{"compound": "SnGe3S4", "space_group": "Pm", "method": "rev-vdW-DF2", "V/N [Å³ per atom]": 22}
{"compound": "Ge3Si", "space_group": "Pmn21", "system": "-0.75% uniaxial strain along [001]", "method": "GW (G0W0 from PBE)", "calculated E_g (direct) [eV]": 0.628}
{"compound": "TiReS2Se2", "space_group": "Pm", "system": "+2% biaxial strain in the (001) plane", "method": "PBE+D3(BJ)", "a [Å]": 5.946, "lattice parameter b [Å]": 3.238, "unit cell dimension c [Å]": 12.05, "crystallographic density D_x [g/cm^3]": 6.533, "mean nearest-neighbor separation [Å]": 2.444, "d_min(Ti–first shell) [Å]": 2.396}
{"compound": "TaNbN2", "space_group": "Ama2", "system": "(100) plane strained biaxially by +1.6%", "method": "MACE-MPA-0 (machine-learned potential)", "E_strain [meV per atom]": 13.74, "direction-averaged in-plane stress σ_ip (positive for tension) [GPa]": 12.36}
{"compound": "CdSn2Se2Te", "space_group": "Imm2", "method": "DFT-PBEsol", "remark": "doubtful", "density of states within about 0.2 eV of the Fermi energy [states/eV per atom]": 0.105}
{"compound": "Zn4TeSe3", "space_group": "P-43m", "method": "DFT (LDA)", "remark": "doubtful", "mean high-frequency relative permittivity": 9.260, "zero-frequency electronic refractive index (directional average)": 3.043}
{"compound": "LiMgPtSn", "space_group": "F-43m", "method": "PBEsol+SOC", "density of states within about 0.2 eV of the Fermi energy [states/eV per atom]": 0.269, "avg. Fermi velocity v_F [10⁵ m/s]": 9.297}
{"compound": "InMnO3", "space_group": "P63/mmc", "system": "ferromagnetic", "method": "DFT-PBEsol", "calculated band-gap energy [eV]": 0.0}
{"compound": "HfTiN", "space_group": "Cmmm", "system": "uniaxial strain ε = -2% along [010]", "method": "PET-OMAD-S (machine-learned potential)", "E_strain [meV per atom]": 5.786, "uniaxial stress σ (positive in tension) [GPa]": -6.838}
{"compound": "B3 AlP", "method": "HSE06@PBE", "calculated band-gap energy [eV]": 2.3, "observed": "band gap = 2.45 eV (300 K, indirect absorption edge)"}
{"compound": "BaCaV2O6", "space_group": "P4/mmm", "system": "ferromagnetic", "method": "DFT-PBE", "calculated band-gap energy [eV]": 0.0}
{"compound": "Mn2CoNiSb2", "space_group": "R3m", "method": "MACE-MPA-0 (machine-learned potential)", "G_H [GPa]": 61.76, "Young's modulus E in the Hill approximation [GPa]": 155.9, "C11 [GPa]": 194.9, "C12 [GPa]": 69.25, "C13 [GPa]": 64.28, "C33 [GPa]": 197.3}
{"compound": "15R-ZnS", "method": "DFT-PBE", "relative energy vs. the P3m1 polymorph [meV per atom]": 0.37}
{"compound": "MnRhPd4", "space_group": "Pnma", "method": "DFT-PBE", "a [Å]": 11.00, "lattice parameter b [Å]": 3.929, "unit cell dimension c [Å]": 8.247}
{"compound": "BaAl2SnO6", "space_group": "R3", "method": "DFT-PBE", "hole effective mass (harmonic mean over directions) [m_0]": 1.390}
{"compound": "3R-WS2", "space_group": "R3m", "method": "PBE+D3(BJ)", "V/N [Å³ per atom]": 17, "observed": "volume = 17.74 Å³/atom (diffraction)"}
{"compound": "MoO3-II", "space_group": "P21/m", "system": "uniaxial strain ε = +1.6% along [010]", "method": "r2SCAN+rVV10", "remark": "without LO-TO splitting", "maximum zone-center phonon frequency (no LO-TO splitting) [cm⁻¹]": 1046, "observed": "unstrained MoO3 (Pnma): highest zone-centre phonon = 996 cm⁻¹ (298 K, b_u Mo-O1 stretch, infrared spectroscopy)"}
{"compound": "Cs2LiInCl6", "space_group": "Fm-3m", "method": "AM05", "minimum optical phonon frequency ω_min at the Γ point (imaginary modes negative) [cm⁻¹]": 47.29}
{"compound": "Ag2Cu3", "space_group": "R-3m", "method": "EAM (force field)", "V/N [Å³ per atom]": 14}
{"compound": "Mg2Cd3SeTe4", "space_group": "Cm", "system": "+3% uniaxial strain along [010]", "method": "DFT-PBE", "average electron effective mass [m_0]": 0.11}
{"compound": "Pb2TaSnO6", "space_group": "P4/mmm", "method": "DFT-r2SCAN", "density of states within about 0.2 eV of the Fermi energy [states/eV per atom]": 0.288}
{"compound": "RuCoPd2Si8", "space_group": "P4mm", "system": "(001) plane strained biaxially by +1.5%", "method": "DFT-PBEsol", "V/N [Å³ per atom]": 15}
{"compound": "TlCuO", "space_group": "Cmme", "method": "DFT (LDA)", "remark": "doubtful: it includes the strain energy of another functional's geometry", "ΔH_f [eV per atom]": -0.5}
{"compound": "La2YAlO6", "space_group": "P3m1", "system": "in the La2YScO6 lattice", "method": "DFT-PBE", "mean nearest-neighbor separation [Å]": 2.240, "avg. NN distance at the Al site (4 neighbors) [Å]": 2.096}
{"compound": "CuGaF4", "space_group": "R-3m", "method": "DFT-PBEsol", "remark": "doubtful", "density of states within about 0.2 eV of the Fermi energy [states/eV per atom]": 0.302}
{"compound": "PdAu2In3", "space_group": "R3m", "system": "+1% biaxial strain in the (0001) plane", "method": "DFT-PBE", "density of states within about 0.2 eV of the Fermi energy [states/eV per atom]": 0.410, "direction-averaged in-plane stress σ_ip (positive for tension) [GPa]": 0.902}
{"compound": "NiFe", "space_group": "R-3m", "method": "DFT-PBEsol", "density of states within about 0.2 eV of the Fermi energy [states/eV per atom]": 0.908, "avg. Fermi velocity v_F [10⁵ m/s]": 3.495, "spin polarization near the Fermi level [%]": -46.20, "max. atomic spin moment m_s [Bohr magnetons]": 2.399, "free-carrier plasma energy averaged over all directions [eV]": 6.094, "intraband plasma frequency ω_p (E ∥ ab) [eV]": 6.375, "observed": "NiFe (alloy, Fm-3m): ordered moment = 2.6 μB (for Fe, neutron diffuse scattering)"}
{"compound": "ZrPtS4", "space_group": "P2/m", "system": "uniaxial strain ε = -1.5% along [010]", "method": "PBE0@PBE", "calculated band-gap energy [eV]": 1.9}
{"compound": "Mo2SSe3", "space_group": "P-3m1", "system": "ordering with P-3m1 symmetry, 5% of pairs unlike", "method": "DFT-HSE06", "calculated band-gap energy [eV]": 0.9}
{"compound": "NbWMo2S8", "space_group": "Imm2", "system": "(010) plane strained biaxially by -1.5%", "method": "DFT-r2SCAN", "remark": "doubtful", "density of states within about 0.4 eV of the Fermi energy [states/eV per atom]": 0.225}
{"compound": "HfTiI8", "space_group": "P2", "method": "PBE+D3(BJ)", "V/N [Å³ per atom]": 38}
{"compound": "AlN", "space_group": "F-43m", "system": "at 3 GPa", "method": "DFT-PBE", "total (electronic + ionic) dielectric constant": 9, "observed": "AlN (F-43m): static permittivity = 8.07 (film, from the ellipsometric dielectric function)"}